Relaxed structures from a DFT study of InAs (F-43m) with Cl on 6.25% of the As sites (1.1×10²¹ cm⁻³); periodic array of neutral dopants, at the undoped r2SCAN+rVV10 lattice

They can include metastable forms, forms that only their symmetry keeps from distorting, and reference structures, such as a clean host or a free molecule. Many lattices were held, and may come from another functional.

A doped cell (In16As15Cl), relaxed in r2SCAN on the undoped crystal's lattice:
{"group": "R3m", "cell": {"a": 17.203, "c": 10.535}, "sites": [["As", "9b", 0.0001, 0.5001, 0.5027], ["As", "9b", 0.0825, 0.1651, 0.1669], ["As", "9b", 0.1695, 0.0848, 0.8352], ["As", "18c", 0.0837, 0.4156, 0.1702], ["Cl", "3a", 0, 0, 0.5143], ["In", "3a", 0, 0, 0.7752], ["In", "9b", 0.0012, 0.5006, 0.7513], ["In", "9b", 0.0877, 0.1753, 0.4145], ["In", "9b", 0.1682, 0.0841, 0.0853], ["In", "18c", 0.0011, 0.2515, 0.7529]]}

A doped cell (In16As15Cl), relaxed in r2SCAN on the undoped crystal's lattice:
{"group": "R3m", "cell": {"a": 17.203, "c": 10.535}, "sites": [["As", "9b", 0.0002, 0.5001, 0.4952], ["As", "9b", 0.0848, 0.1696, 0.1595], ["As", "9b", 0.1581, 0.079, 0.8325], ["As", "18c", 0.0844, 0.4154, 0.171], ["Cl", "3a", 0, 0, 0.3872], ["In", "3a", 0, 0, 0.6954], ["In", "9b", 0.0917, 0.1834, 0.4059], ["In", "9b", 0.1673, 0.0836, 0.0795], ["In", "9b", 0.1676, 0.3352, 0.0755], ["In", "18c", 0.0879, 0.418, 0.4233]]}

A doped cell (In16As15Cl), relaxed in r2SCAN on the undoped crystal's lattice:
{"group": "Fmm2", "cell": {"a": 17.203, "b": 17.203, "c": 12.165}, "sites": [["As", "4a", 0, 0, 0.0007], ["As", "8b", 0.25, 0.25, 0.4931], ["As", "8c", 0, 0.2291, 0.5145], ["As", "8d", 0.2419, 0, 0.5068], ["As", "16e", 0.1244, 0.1256, 0.7593], ["As", "16e", 0.1275, 0.1306, 0.2392], ["Cl", "4a", 0, 0, 0.4106], ["In", "8c", 0, 0.0873, 0.6421], ["In", "8c", 0, 0.1318, 0.1172], ["In", "8d", 0.1307, 0, 0.8839], ["In", "8d", 0.1426, 0, 0.343], ["In", "16e", 0.1191, 0.2474, 0.3803], ["In", "16e", 0.2433, 0.1303, 0.6243]]}
